{"formula": "ordered Ge₀.₅Si₀.₅O₂", "sg": "I4₁md", "case": "+2% uniaxial strain along [110]", "xc": "DFT (r2SCAN)", "atomic volume [Å³/atom]": 8.6}
{"formula": "Ca₄AsSbO", "sg": "I4mm", "xc": "DFT (PBEsol)", "remark": "doubtful", "average high-frequency dielectric constant": 9.278, "directionally averaged long-wavelength refractive index": 3.046}
{"formula": "SrScTe₃", "sg": "C2/m", "xc": "DFT (r2SCAN)", "Debye temperature from elastic wave velocities [K]": 168.8}
{"formula": "MgHgGe₂As₄", "sg": "I4̄", "case": "+1.2% uniaxial strain along [001]", "xc": "hybrid DFT (HSE06)", "atomic volume [Å³/atom]": 25.1}
{"formula": "Ba₂IrCu", "sg": "Amm2", "xc": "DFT (PBEsol)", "lowest Γ-point phonon frequency excluding acoustic modes (imaginary reported as negative) [cm-1]": 48.59}
{"formula": "Tl₂SiSe₃", "sg": "P1̄", "case": "-1.6% biaxial strain in the (001) plane", "xc": "TASK", "calculated Eg^dir [eV]": 3.096}
{"formula": "MgGeN₂", "sg": "I4̄2d", "case": "at 6 GPa", "xc": "PET-OMat-S (machine-learned potential)", "remark": "without LO-TO splitting", "highest Γ-point phonon frequency [cm-1]": 743}
{"formula": "α-HgS", "xc": "rev-vdW-DF2", "energy relative to zinc blende [meV atom⁻¹]": -27.89}
{"formula": "Heusler Co2FeSn", "sg": "Fm-3m", "lab value": "Co2FeSn (Fm-3m): saturation moment per atom = 1.295 μB (film, 5 K, magnetometry)", "xc": "r²SCAN+rVV10", "magnetic moment [μB per atom]": 1.50}
{"formula": "MgGa₂O₄", "sg": "Cmcm", "lab value": "MgGa2O4 (spinel, Fd-3m): static permittivity = 9.3 (maximum value among ceramics)", "xc": "DFT (r2SCAN)", "static relative permittivity": 28.8}
{"formula": "RhPtCu₂Te₈", "sg": "C2/m", "xc": "PET-OMat-S (machine-learned potential)", "ΔEf [eV/atom]": -0.23}
{"formula": "BiTeSe", "sg": "C2/m", "xc": "DFT (PBEsol)", "ΔEf [eV/atom]": -0.22}